Simulation summary

We ran PW91 on B1 lead sulfide and found that its energy of formation is -0.57 eV per atom. In experiments on it, the formation enthalpy is -100.4 kJ/mol (298 K).
When Zn3SO2 (space group Cmc21) (+1.5% (001) biaxial strain) is calculated with PET-OMat-S (machine-learned potential), the volume is 14.9 Å³ per atom.
When W3TaSi5 (space group Cm) is calculated with TPSS, the computed band gap is 0.00 eV.
We ran r2SCAN on wolframite nickel tungstate (uniaxial strain ε = +1.5% along [001]) and found that its net moment is 0.33 μB per atom.
When wurtzite indium nitride (space group P63mc) is calculated with LDA (remark: without LO-TO splitting), the top optical phonon is 581 cm⁻¹. Measurements on InN (F-43m) find a highest zone-centre phonon of 457 cm⁻¹ (film, Raman scattering).
We ran PBEsol on B2NAs (space group Pm) (applied [001]–[010] shear of +1.5%) and found that its density of states within about 0.4 eV of the Fermi level is 0.139 states/eV per atom, its energy relative to the unstrained cell is 1.025 meV/atom and its shear stress is 2.163 GPa.
We ran PBE on zincblende aluminum phosphide and found that its hole mass (harmonic mean over directions) is 0.346 m_e.
We ran PBEsol on a sheet of ZrTaS2Te2 and found that its mean distance to the nearest neighbour is 2.593 Å, its height between the outermost atoms is 3.918 Å, its lattice constant a is 3.527 Å, its lattice constant b is 6.261 Å and its mean distance from the Zr site to its 6 nearest neighbours is 2.758 Å.
When NbTaC2 (space group R-3m) (+2.25% (0001) biaxial strain) is calculated with LDA, the lattice constant a is 3.189 Å, the lattice constant c is 15.04 Å, the density is 11.20 g/cm³, the mean distance to the nearest neighbour is 2.223 Å, the shortest distance from C to its first shell of neighbours is 2.219 Å and the longest distance from C to its first shell of neighbours is 2.236 Å.
When RuZrSrBaO6 (space group Pmmm) is calculated with SevenNet-0 (machine-learned potential), the energy of formation is -2.50 eV per atom.
When a two-dimensional crystal of AlGaMnTe4 is calculated with PBEsol (remark: doubtful), the work function is 4.04 eV.
We ran PBE+D3(BJ) on WReS2Se2 (space group P-6m2) (at 2 GPa) and found that its change in volume is -3.523 %.
We ran PBE on Co2RuO4 (space group Imma) (+2% uniaxial strain along [010], other dimensions held) and found that its density of states within about 0.4 eV of the Fermi level is 0.557 states/eV per atom, its spin polarisation near the Fermi level is -12.73 %, its largest spin moment on one atom is 2.167 μB, its energy relative to the unstrained cell is 3.670 meV/atom and its uniaxial stress, positive in tension is 5.698 GPa.
When HgZn3Te4 (space group P3m1) is calculated with optB88-vdW, the energy of formation is -0.35 eV per atom.
We ran PBE+D3(BJ) on PdTeSe (space group P3m1) (+2% biaxial strain in the (11-20) plane) and found that its lattice constant a is 3.951 Å, its lattice constant c is 14.86 Å, its density is 7.927 g/cm³, its mean distance to the nearest neighbour is 2.610 Å, its shortest distance from Te to its first shell of neighbours is 2.652 Å and its longest distance from Te to its first shell of neighbours is 2.669 Å.
When anti-CdI2-type silver oxide (uniaxial strain ε = +2% along [11-20]) is calculated with PET-MAD-S 1.6 (machine-learned potential), the volume is 14.2 Å³ per atom. In experiments on unstrained Ag2O (Pn-3m), the volume is 17.98 Å³/atom (diffraction).
We ran rVV10 on NbWTe4 (space group P-6m2) and found that its lowest optical phonon at the zone centre (negative if imaginary) is 21.16 cm⁻¹.
When CdAsTe3 (space group C2/m) (-1% (001) biaxial strain) is calculated with PBE+D3(BJ), the energy relative to the unstrained cell is 1.296 meV/atom and the mean in-plane stress, positive in tension is -0.616 GPa.
We ran LAK on gallium vanadate (space group Cmmm) (remark: doubtful: it includes the strain energy of another functional's geometry) and found that its energy of formation is -2.34 eV per atom.
When CuAu-ordered InGaSb2 (space group P-4m2) is calculated with LDA (remark: without LO-TO splitting), the top optical phonon is 208 cm⁻¹.
We ran MACE-MPA-0 (machine-learned potential) on B2NP (space group P3m1) (remark: without LO-TO splitting) and found that its top optical phonon is 731 cm⁻¹.
We ran PBEsol on TaSbO5 (space group Pm) (-3% (001) biaxial strain) and found that its energy relative to the unstrained cell is 28.96 meV/atom and its mean in-plane stress, positive in tension is -9.410 GPa.
When Sn2Pd2CuAg3 (space group Amm2) (using the Ag3CuNi2Sn2 cell parameters) is calculated with PBE (remark: doubtful), the density of states within about 0.2 eV of the Fermi level is 0.320 states/eV per atom.
We ran PBEsol+D3(BJ) on corundum-type gallium oxide and found that its computed smallest direct gap is 2.567 eV. Measurements on it find a smallest direct gap of 5.3 eV (α (corundum)).
When La2NiGeO6 (space group R-3) is calculated with PBE+U, the energy of formation is -2.88 eV per atom.
We ran PBE on a two-dimensional crystal of MoWTe4 (uniaxial ε = +1.5% along the shortest lattice translation) and found that its mean electron mass is 0.41 electron masses.
When InGa3Se3S (space group P3m1) (at 2 GPa) is calculated with PET-OMat-S+D3(BJ) (machine-learned potential), the volume is 23.5 Å³ per atom.
We ran RPBE on NbPb2ScO6 (space group Amm2) (remark: doubtful) and found that its mean electron mass is 1.62 electron masses.
We ran PET-OMat-S (machine-learned potential) on CdPbSSe (space group P4/mmm) and found that its energy of formation is -0.48 eV per atom.
We ran PET-OMat-S (machine-learned potential) on Co2VSi6 (space group P-3m1) and found that its elastic constant C44 is 102.1 GPa.
We ran r2SCAN on a two-dimensional crystal of FeNiPBr (in-plane uniaxial ε = -0.8%, ⊥ shortest lattice translation) and found that its density of states within about 0.2 eV of the Fermi level is 0.518 states/eV per atom, its energy relative to the unstrained cell is 0.378 meV/atom and its uniaxial stress, positive in tension is -0.533 N/m.
When Mn2Co3S2 (space group R-3m) (-3% (0001) biaxial strain) is calculated with PBEsol, the strain normal to the (0001) plane is 2.372 %.